{"formula": "hexagonal GeBeSeTe", "sg": "#187", "xc": "rev-vdW-DF2", "theoretical density [g/cm^3]": 4.487, "mean NN distance [Å]": 2.437, "unit cell dimension a [Å]": 3.901, "length of lattice vector c [Å]": 16.19, "average distance from the Be site to its 3 nearest neighbors [Å]": 2.364}
{"formula": "monoclinic LiFeF4", "sg": "#14", "xc": "DFT-r2SCAN", "net spin moment [μB/atom]": 0.00}
{"formula": "tetragonal HfTi3N4", "sg": "#123", "case": "+1.5% biaxial strain in the (100) plane", "xc": "DFT-PBE", "length of lattice vector c [Å]": 8.787, "theoretical density [g/cm^3]": 7.511, "mean NN distance [Å]": 2.125, "smallest first-neighbour distance of titanium [Å]": 2.057, "first-shell Ti bond distance (max.) [Å]": 2.337, "strain perpendicular to the (100) plane [%]": -0.890}
{"formula": "CuHg3", "sg": "Fm-3m", "xc": "DFT (LDA)", "ΔH_f [eV atom⁻¹]": 0.21}
{"formula": "hcp copper", "case": "+2% biaxial strain in the (0001) plane, other dimensions held", "xc": "DFT-PBEsol", "remark": "doubtful", "energy difference ΔE with respect to the unstrained lattice [meV/atom]": 9.991}
{"formula": "cubic In4As3P", "sg": "#215", "xc": "DFT-r2SCAN", "computed band gap [eV]": 0.32}
{"formula": "tetragonal NaPtCoF6", "sg": "#102", "xc": "PBE+U", "cell volume per atom [Å³ per atom]": 13.4}
{"formula": "monoclinic Al2GeSiO7", "sg": "#8", "case": "-2.25% biaxial strain in the (001) plane", "xc": "DFT-PBEsol", "computed direct gap E_g,dir [eV]": 3.690}
{"formula": "orthorhombic SrY2CoO5", "sg": "#71", "case": "spins ferromagnetic", "xc": "DFT-r2SCAN", "net spin moment [μB/atom]": 0.23}
{"formula": "monoclinic Ge5Si6C5", "sg": "#8", "case": "at 8 GPa", "xc": "DFT (LDA)", "cell volume per atom [Å³ per atom]": 13.3}
{"formula": "MnV2O6", "sg": "C2/m", "xc": "DFT-HSE06", "net spin moment [μB/atom]": 0.56}
{"formula": "tetragonal AgIn2Sn2", "sg": "#107", "case": "-1.5% biaxial strain in the (001) plane", "xc": "DFT-r2SCAN", "remark": "doubtful: this method may have relaxed the cell to another structure than the given one", "cell volume per atom [Å³ per atom]": 24.6}
{"formula": "hexagonal AgCd", "sg": "#187", "xc": "DFT-PBE", "cell volume per atom [Å³ per atom]": 19.6, "expt.": "AgCd (Pm-3m): volume 18.46 Å³/atom (diffraction)"}
{"formula": "Bi2Se2Te", "case": "sheet", "xc": "DFT (LDA)", "VBM depth below vacuum [eV]": 6.09}
{"formula": "A-type yttrium oxide", "sg": "#164", "case": "at 2.5 GPa", "xc": "DFT-PBE", "unit cell dimension a [Å]": 3.655, "length of lattice vector c [Å]": 5.840, "theoretical density [g/cm^3]": 5.549, "mean NN distance [Å]": 2.270, "smallest first-neighbour distance of yttrium [Å]": 2.196, "first-shell Y bond distance (max.) [Å]": 2.562, "expt.": "Y2O3 (Ia-3) at ambient pressure: density 5.01 g/cm³ (theoretical density)"}
{"formula": "monoclinic LiAsBr4", "sg": "#12", "xc": "vdW-DF-cx", "cell volume per atom [Å³ per atom]": 26.7}
{"formula": "trigonal In3GaSe3S", "sg": "#156", "case": "+1.6% uniaxial strain along [11-20]", "xc": "PBE+D3(BJ)", "cell volume per atom [Å³ per atom]": 27.4}
{"formula": "rock salt lanthanum nitride", "case": "-2.4% uniaxial strain along [001]", "xc": "DFT (LDA)", "energy difference ΔE with respect to the unstrained lattice [meV/atom]": 6.562, "applied uniaxial stress (σ > 0 for tension) [GPa]": -5.131}
{"formula": "wurtzite aluminum arsenide", "case": "-1.2% uniaxial strain along [11-20]", "xc": "DFT-PBEsol", "unit cell dimension a [Å]": 4.009, "length of lattice vector c [Å]": 6.601, "theoretical density [g/cm^3]": 3.715, "mean NN distance [Å]": 2.449, "smallest first-neighbour distance of arsenic [Å]": 2.449, "first-shell As bond distance (max.) [Å]": 2.466, "expt.": "unstrained AlAs (zincblende, F-43m): density 3.76 g/cm³ (calculated from lattice parameter)"}
{"formula": "tetragonal Sn2SrCaHf4O12", "sg": "#139", "xc": "MACE-MPA-0 (machine-learned potential)", "ΔH_f [eV atom⁻¹]": -3.06}
{"formula": "Re3Fe3Pd2", "sg": "Amm2", "xc": "DFT-PBE", "remark": "doubtful: it includes the strain energy of another functional's geometry", "ΔH_f [eV atom⁻¹]": 0.13}
{"formula": "cubic Lu2CdSe4", "sg": "#227", "case": "+1.5% biaxial strain in the (110) plane", "xc": "HSE06@PBE", "computed band gap [eV]": 1.38}
{"formula": "Ca3PSb", "sg": "Pmm2", "xc": "HSE06@PBE", "remark": "doubtful: the step to a band edge, which was taken from another method's bands, may not hold here", "computed direct gap E_g,dir [eV]": 0.964}
{"formula": "TlLiI2", "sg": "P4/mmm", "xc": "DFT (LDA)", "computed band gap [eV]": 1.31}
{"formula": "SrPbTi2O6", "sg": "P4/mmm", "case": "on the lattice of SrPbSn2O6", "xc": "DFT-PBEsol", "remark": "doubtful", "CBM effective mass [m_e]": 0.69}
{"formula": "KFe2As2", "sg": "I4/mmm", "xc": "DFT-PBE", "density of states within about 0.2 eV of the Fermi energy [states/eV per atom]": 0.804, "spin polarization near E_F [%]": -61.71, "highest spin magnetic moment among all atomic sites [μ_B]": 0.979}
{"formula": "orthorhombic GaAl2AsSb2", "sg": "#44", "case": "at 6 GPa", "xc": "DFT-PBE", "computed direct gap E_g,dir [eV]": 0.804}
{"formula": "orthorhombic ZrWMo2S8", "sg": "#25", "xc": "GFN1-xTB (tight binding)", "remark": "doubtful: it relaxed to a cell whose proportions differ from the given one's by over 8%", "bulk modulus B [GPa]": 54}
{"formula": "monoclinic CoPdGe2", "sg": "#4", "xc": "DFT-PBEsol", "average distance from the Co site to its 13 nearest neighbors [Å]": 2.734}
{"formula": "W2MoO9", "sg": "Cmmm", "xc": "DFT-PBEsol", "remark": "doubtful: the gap is so narrow that the bands may be inverted", "CBM effective mass [m_e]": 0.22}
{"formula": "rhombohedral Li2TaVO6", "sg": "#148", "xc": "DFT-r2SCAN", "remark": "doubtful", "hole effective mass (harmonic mean over directions) [m_e]": 1.887}
{"formula": "In2AlAsSb2", "sg": "Imm2", "case": "-1.5% biaxial strain in the (001) plane", "xc": "DFT (LDA)", "cell volume per atom [Å³ per atom]": 29.2}